Computed values

Formula & Symmetry & Case & Method & Remark & Result & measured \\
\hline
GeF$_4$ & No. 217 & under an applied pressure of 3 GPa & LDA & - & wavenumber of the lowest-lying optical phonon at the Brillouin zone centre (negative if imaginary) 137.8 cm-1 & - \\
NiFe$_5$ & No. 123 & -1.5% axial strain in the [001] direction & PET-OMat-S (machine-learned potential) & not the ground state & cell volume per atom 11 Å³ per atom & - \\
In$_4$N$_3$Sb & No. 25 & - & MS-PBEl & - & cell volume per atom 19 Å³ per atom & - \\
PdHfSi & No. 62 & - & sX-LDA & - & theoretical band gap 0.0 eV & - \\
InAuCu$_2$ & No. 123 & - & PBEsol & without LO-TO splitting & maximum zone-center phonon frequency (no LO-TO splitting) 192 cm-1 & - \\
SrK$_2$SiO$_4$ & No. 121 & - & HSE06+BSE & - & binding energy of the first direct exciton 0.825 eV; index of refraction at 589 nm (excitons included) 1.759 & - \\
NbP & R3m & on the lattice of ZrP & AM05 & - & theoretical band gap 0.0 eV & unstrained NbP (I41md): band gap 0 eV (a metal, no gap) \\
GaBiO$_2$S & No. 99 & - & HSE06+D3 & - & cell volume per atom 16 Å³ per atom & - \\
Ga$_2$InLuN$_4$ & No. 82 & - & r2SCAN & - & theoretical band gap 1.8 eV & - \\
SnSTe & No. 12 & -1.6% equibiaxial strain in (100) & rVV10 & - & wavenumber of the lowest-lying optical phonon at the Brillouin zone centre (negative if imaginary) 49.96 cm-1 & - \\
Al$_2$Ga$_3$P$_3$As$_2$ & No. 44 & same cell size and shape as In$_3$Al$_2$P$_3$As$_2$ & HSE06 & - & theoretical band gap 1.4 eV & - \\
NbRb$_2$Cl$_3$F & No. 71 & - & PBEsol & doubtful: two programs disagree under PBEsol & cell volume per atom 24 Å³ per atom & - \\